Computed values

At the GFN1-xTB (tight binding) level, Nb11Os (space group Immm) (at 12 GPa) shows a lowest zone-center optical phonon frequency (negative if imaginary) of 84.57 1/cm.

According to DFT (PBEsol), Sr6SiGeO2 (space group Imm2) (at 2 GPa) has a lowest zone-center optical phonon frequency (negative if imaginary) of 13.54 1/cm.

According to r2SCAN+D3(BJ), hafnium tin platinum selenide (HfSnPt₂Se₈) (space group P2/m) (-1.2% uniaxial deformation along [100]) has a lowest zone-center optical phonon frequency (negative if imaginary) of -65.70 1/cm.

According to HSE12+SOC, ordered Cd₀.₂₅Zn₀.₇₅S (space group P4̄m2) (constrained to the CdZn₃Se₄ lattice) has a lowest zone-center optical phonon frequency (negative if imaginary) of 60.27 1/cm.

At the r2SCAN+D3(BJ) level, Ag₆N₂O₆SeS (space group R3) shows a lowest zone-center optical phonon frequency (negative if imaginary) of 47.19 1/cm, a mean clamped-ion dielectric constant of 4.918 and an isotropically averaged refractive index n(λ → ∞) of 2.218.

According to DFT (PBEsol), calcium bismuth tin oxide (CaBi₂SnO₆) (space group R3) (-0.5% uniaxial deformation along [112̄0]) has a lowest zone-center optical phonon frequency (negative if imaginary) of 74.92 1/cm, a mean clamped-ion dielectric constant of 5.655 and an isotropically averaged refractive index n(λ → ∞) of 2.378.

At the DFT (PBEsol) level, MgCd3S2Se2 (space group R3m) (at 4.5 GPa) shows a lowest zone-center optical phonon frequency (negative if imaginary) of 20.57 1/cm.

At the r2SCAN meta-GGA level, yttrium scandium indium nitride (YSc₄InN₆) (space group P3m1) shows a lowest zone-center optical phonon frequency (negative if imaginary) of 88.06 1/cm, a direction-averaged lattice contribution to the thermal conductivity at 300 K of 10.99 W m-1 K-1, a phonon thermal conductivity κph in the plane normal to c at 300 K of 12.80 W m-1 K-1 and an isotropic average of the lattice thermal conductivity tensor at 300 K in the absence of isotopic disorder of 11.00 W m-1 K-1.

According to PET-OMat-S (machine-learned potential), ThSi2-type YSi₂ (space group I4₁/amd) (+1.5% uniaxial deformation along [100]) has a lowest zone-center optical phonon frequency (negative if imaginary) of 92.50 1/cm.

In the lab, unstrained AlP (F-43m) shows an electronic permittivity of 7.54. In the lab, unstrained AlP (zincblende, F-43m) shows a refractive index of 3 (at 500 nm). At the DFT-LDA level, zinc-blende AlP (space group F-43m) (+3.6% uniaxial strain along [111], other dimensions held) shows a lowest zone-center optical phonon frequency (negative if imaginary) of 413.2 1/cm, a mean clamped-ion dielectric constant of 8.425, an isotropically averaged refractive index n(λ → ∞) of 2.903 and a birefringence (ne − no) of 0.047.

At the DFT (PBEsol) level, hafnium chromium nitride (Hf₂CrN₃) (space group Immm) (-1.5% (001) biaxial strain) shows a lowest zone-center optical phonon frequency (negative if imaginary) of 135.8 1/cm.

According to HSE06+D3(BJ), Hf₃SSe₄Te (space group P3m1) has a lowest zone-center optical phonon frequency (negative if imaginary) of 23.56 1/cm.

At the PET-MAD-S 1.6 (machine-learned potential) level, aluminum tungsten nitride (AlWN₃) (space group P2₁/m) shows a lowest zone-center optical phonon frequency (negative if imaginary) of 73.95 1/cm.

At the DFT (PBEsol) level, cesium silver tin chloride (CsAgSnCl₆) (space group P312) (applied [112̄0]–[11̄00] shear of +4.5%) shows a lowest zone-center optical phonon frequency (negative if imaginary) of 21.35 1/cm, a mean clamped-ion dielectric constant of 2.862 and an isotropically averaged refractive index n(λ → ∞) of 1.692.

At the HSE06 hybrid DFT level, magnesium cadmium zinc oxide (MgCd₂Zn₄O₇) (space group Cm) (+1% biaxial strain parallel to (001), zero out-of-plane strain) shows a lowest zone-center optical phonon frequency (negative if imaginary) of 50.63 1/cm.

At the DFT (PBEsol) level, Ir₂Ga₃ intermetallic (space group P3̄m1) shows a lowest zone-center optical phonon frequency (negative if imaginary) of 109.6 1/cm.